DFT results

1. MoPAs in #36, (010) facet, 11.6 Å thick layer: DFT-LDA (remark: doubtful: it includes the strain energy of another functional's geometry) surface energy 1.43 J/m2
2. PdSn4 in Ccce: r2SCAN meta-GGA volume 24.2 Å³/atom; vs lab value: volume 23.55 Å³/atom (diffraction)
3. rock salt InN in #225, (001) facet, 18.6 Å thick layer: DFT (PBE) (remark: doubtful: it includes the strain energy of another functional's geometry) surface energy 0.68 J/m2
4. ordered Sn$_{0.5}$Ge$_{0.5}$Se in #26, nanosheet, 2-layer-thick film: rev-vdW-DF2 (remark: doubtful) electron affinity 4.16 eV
5. Zn2SeTe in P3m1, neutral Se interstitial, 36-atom cell, from the pure elements: PBE+D3(BJ) (remark: doubtful: it includes the strain energy of another functional's geometry) formation energy 1.40 eV
6. ordered WNbSe$_{1.5}$S$_{0.5}$Te$_{2}$ in #156: rVV10 formation energy -0.41 eV/atom
7. zinc blende AlAs in #216, (110) facet, 14.2 Å thick layer: DFT (PBEsol) electron affinity 4.61 eV; vs lab value: AlAs (zincblende, F-43m): electron affinity 3.5 eV (298 K)
8. NiAs-type CrTe, (11$\bar{2}$0) facet, 10.1 Å thick layer: DFT (PBEsol) calculated band gap 0.00 eV; vs lab value: bulk CrTe (B8_1 (NiAs type), P63/mmc): band gap 0 eV (metallic, no gap)
9. ordered Mg$_{0.25}$Cd$_{0.25}$Zn$_{0.5}$O in #38, (010) facet, 11.8 Å thick layer: DFT (PBE) (remark: doubtful: it includes the strain energy of another functional's geometry) surface energy 2.17 J/m2
10. TiHf$_{2}$CN$_{2}$ in #156, (11$\bar{2}$0) facet, 7.9 Å thick layer: r2SCAN meta-GGA mean distance to the nearest neighbour 2.112 Å, distance between the film's outermost nuclei 6.287 Å, shortest distance between two atoms 2.027 Å
11. In6AlGaN8 in Cm: r2SCAN meta-GGA volume 14.3 Å³/atom
12. Al$_{2}$Ni in #164, substitutional Ge on the Al site (Ge$_{\mathrm{Al}}$), on 1 of 18 sublattice sites: PET-OMAD-S (machine-learned potential) substitution energy 0.32 eV